At the r2SCAN+rVV10 with HSE06 band edges level, germanium dioxide (101) (P4_2/mnm)/beryllium oxide (10-10) (P6_3mc) shows a valence band discontinuity ΔEv (positive if higher in the film) of 0.609 eV and a conduction band discontinuity ΔEc (positive if higher in the film) of -5.24 eV.
According to r2SCAN, V2WC3 in P63/mmc has a volumetric mass density of 9.50 g cm⁻³, a decomposition energy (negative if stable) of 119 meV per atom, an atomisation energy per atom of 7.03 eV/atom and a N(EF) of 0.42 per eV per atom.
According to HSE06 + spin-orbit coupling, the In0.3125Ga0.6875As/In0.125Al0.625Ga0.25As0.5Sb0.5 interface grown on In0.375Al0.625As(001) has a conduction band discontinuity ΔEc (positive if higher in the second layer) of 0.878 eV, a valence band discontinuity ΔEv (positive if higher in the first layer) of -0.173 eV, a calculated energy gap of the first layer of 0.719 eV and a calculated energy gap of the second layer of 1.42 eV.
At the r2SCAN level, B6Ni7Ta8 in P-6 shows an in-plane strain for the best match to the GaN(0001) substrate without symmetry breaking of 1.3 %, an area of the smallest interface cell matching the GaN(0001) substrate to within 2% of 35 Å², an epitaxial strain on GaN(0001) (best simple symmetry-preserving lattice match) of 1.3 % and an in-plane strain for the best simple epitaxial match to (0001)-oriented GaN of 1.3 %.
At the r2SCAN+rVV10 level, a TiAlN2(001) (P4/mmm) [rock salt (100)]/potassium zinc fluoride (110) (Pm-3m) junction, coincidence cell 3 (remark: this method failed a lab check: work of separation) shows a W_sep of 1.41 J/m^2.
At the r2SCAN+rVV10 level, Cmcm Nb2B3(010) on F-43m ZnS(110) (remark: this method failed a lab check: work of separation) shows a W_sep of 2.20 J/m^2.
According to r2SCAN, CaCdHf2O6 in R-3 has a shear modulus μ of 59 GPa and a Young's modulus of elasticity of 156 GPa.
At the r2SCAN+rVV10 level, a BaNbO3(100) (Pm-3m)/sodium fluoride (100) (Fm-3m) junction shows a minimum distance across the interface d_min of 2.24 Å and an interface dipole Δ of 1.09 eV.
According to r2SCAN, MgMoN2 in P63/mmc has a formation enthalpy of -1.08 eV/atom.
According to r2SCAN+rVV10 with HSE06 band edges, Fm-3m LiF(100) on Immm K2PtS2(011) has a valence band discontinuity ΔEv (positive if higher in the film) of -5.41 eV and a conduction band discontinuity ΔEc (positive if higher in the film) of 4.03 eV.
According to r2SCAN+rVV10, Fm-3m NaF(100) on Pnma GeSe(100) has a W_sep of 0.256 J/m^2, a minimum distance across the interface d_min of 3.03 Å and an interface dipole Δ of -0.0889 eV.
According to r2SCAN, Fe2Co6H in Fm-3m has a largest atomic magnetic moment of 3.01 Bohr magnetons, a saturation magnetization of 2.06 T, an absolute value of the spin polarization at EF of 62 % and a min(E_non-FM) − EFM of 169 meV per magnetic atom.
At the r2SCAN+rVV10 with HSE06 band edges level, zinc fluoride (100) covered by ruthenium(0001) shows an n-type Schottky barrier height of 2.17 eV.
According to r2SCAN+rVV10 with HSE06 band edges, lithium hexafluorozirconate (10-10) (P-31m)/aluminum fluoride (10-14) (R-3c), coincidence cell 2 has a valence band discontinuity ΔEv (positive if higher in the film) of -0.424 eV and a conduction band discontinuity ΔEc (positive if higher in the film) of -2.19 eV.
According to r2SCAN+rVV10 with HSE06 band edges, cobalt(0001) (P6_3/mmc) deposited on magnesium sulfide (100) (Fm-3m) (remark: this method failed a lab check: a barrier's change between two metals on one substrate) has an n-type Schottky barrier height of 1.07 eV and a p-type Schottky barrier height of 2.76 eV.
At the r2SCAN with HSE06 band edges level, gallium phosphide (110) covered by europium (remark: this method failed a lab check: a barrier's change between two contacts on one III–V crystal; this method failed a lab check: a barrier's change between two nitrides or other such compounds on Si or Ge) shows an n-type Schottky barrier height of 1.20 eV and a p-type Schottky barrier height of 1.03 eV.
According to r2SCAN, GaTi2 in I4/mmm has a formation enthalpy of -0.39 eV/atom. In the lab, GaTi2 (P63/mmc) shows a formation enthalpy of -117 kJ/mol (powder, 298 K, direct synthesis calorimetry).
According to r2SCAN+rVV10 with HSE06 band edges, P42/nmc ZrO2(001) on Fd-3m Si(100), fit 2 has a valence band discontinuity ΔEv (positive if higher in the film) of -4.18 eV and a conduction band discontinuity ΔEc (positive if higher in the film) of 0.397 eV. In experiments on the interface of Si with ZrO2, the valence band offset is 3.2 eV (in size) and the conduction band offset is 1.98 eV (in size, (001) face, face is that of the Si substrate).
According to r2SCAN, Mn3Fe2CoNi3 in Cmmm has a largest atomic magnetic moment of 3.75 Bohr magnetons, a saturation magnetization of 2.31 T, an absolute value of the spin polarization at EF of 22 % and a min(E_non-FM) − EFM of 19 meV per magnetic atom.
According to r2SCAN+rVV10, a strontium chloride (111) (Fm-3m)/barium nickelate (10-10) (P6_3/mmc) junction has a W_sep of 0.216 J/m^2, a minimum distance across the interface d_min of 3.29 Å and an interface dipole Δ of 0.00884 eV.
At the r2SCAN level, Sr2InSbO6 in P21/c shows a volumetric mass density of 6.30 g cm⁻³, a decomposition energy (negative if stable) of -45 meV per atom and an atomisation energy per atom of 4.98 eV/atom. In the lab, Sr2InSbO6 (cubic, Fm-3m) shows a density of 6.34 g/cm³.
At the r2SCAN+rVV10 with HSE06 band edges level, indium antimonide (110) (F-43m)/manganese(II) fluoride (100) (P4_2/mnm) shows a valence band discontinuity ΔEv (positive if higher in the film) of 2.67 eV and a conduction band discontinuity ΔEc (positive if higher in the film) of -2.06 eV.
According to r2SCAN+rVV10, a nickel antimonide (10-10) (P6_3/mmc)/alumina(11-23) (R-3c) junction has a minimum distance across the interface d_min of 2.07 Å and an interface dipole Δ of 0.406 eV.
At the r2SCAN+rVV10 level, P4/mmm CoPt(101) on Fm-3m HfB12(111) shows a minimum distance across the interface d_min of 2.08 Å.
At the r2SCAN+rVV10 with HSE06 band edges level, gallium arsenide (110) (F-43m)/barium magnesium tungstate (110) (Fm-3m) shows a valence band discontinuity ΔEv (positive if higher in the film) of 3.21 eV and a conduction band discontinuity ΔEc (positive if higher in the film) of 0.224 eV.
According to r2SCAN+rVV10 with HSE06 band edges, a bilayer with zirconium trisulfide on top of tellurium dioxide has a conduction band discontinuity ΔEc (positive if higher in the top layer) of -1.68 eV.
According to r2SCAN+rVV10 with HSE06 band edges, rubidium fluoride (100) (Fm-3m)/Ba2ZnO3(001) (C2/c) has a valence band discontinuity ΔEv (positive if higher in the film) of -4.19 eV and a conduction band discontinuity ΔEc (positive if higher in the film) of -0.921 eV.
At the r2SCAN+rVV10 with HSE06 band edges level, cuprous oxide (110) (Pn-3m)/lanthanum zirconate (110) (Fd-3m) shows a valence band discontinuity ΔEv (positive if higher in the film) of 2.81 eV and a conduction band discontinuity ΔEc (positive if higher in the film) of -0.784 eV.
According to r2SCAN+rVV10, Pm-3m LaSn3(100) on Fm-3m NaF(100), fit 2 (remark: this method failed a lab check: work of separation) has a W_sep of 0.613 J/m^2.
At the r2SCAN+rVV10 level, a zinc germanium arsenide (110) (I-42d)/SiGe(110) (F-43m) junction shows a W_sep of 2.33 J/m^2, a minimum distance across the interface d_min of 2.36 Å and an interface dipole Δ of -0.255 eV.
At the r2SCAN+rVV10 with HSE06 band edges level, ruthenium(10-10) (P6_3/mmc) deposited on lead chlorofluoride (001) (P4/nmm) (remark: this method failed a lab check: a barrier's change between two metals on one substrate) shows an n-type Schottky barrier height of 0.645 eV and a p-type Schottky barrier height of 3.64 eV.
At the r2SCAN level, SiO2/HfO2 (amorphous, oxide dipole layer with Ba/Lu = 75/25) (remark: a learned potential made the glass) shows a Vth change of -1.09 V, a change in thickness on adding the layer of 2.91 Å and a ΔE per cation vs. crystalline oxide of -1.17 eV.